DFT results

crystal & symmetry & case & theory & remark & result & experiment \\
\hline
TaWS$_4$ & - & sheet, in-plane strain: +3%, biaxial & DFT-PBE & - & density of states within about 0.2 eV of the Fermi energy 0.376 states/eV per atom; E(ε) − E(0) 26.65 meV atom⁻¹; average in-plane stress σ$_{2D}$ (+ tensile, − compressive) 4.406 N/m & - \\
WC-type NbN & P-6m2 & pressurized to 9 GPa & DFT-PBEsol & - & density of states within about 0.2 eV of the Fermi energy 0.119 states/eV per atom; direction-averaged Drude plasma frequency 1.787 eV; orientationally averaged ρλ figure of merit 52.02 10⁻¹⁶ Ω m²; resistivity–mean free path product in the basal plane 46.66 10⁻¹⁶ Ω m²; ρ$_0$ × λ (∥ c) 67.52 10⁻¹⁶ Ω m² & NbN (Fm-3m): plasma energy 10.6 eV (film, ellipsometry) \\
cubic PtAu$_4$ & Im-3m & - & RPBE & doubtful & density of states within about 0.2 eV of the Fermi energy 0.471 states/eV per atom & - \\
Ti3Mo2Cu5 & P3m1 & - & LAK & - & density of states within about 0.2 eV of the Fermi energy 0.909 states/eV per atom & - \\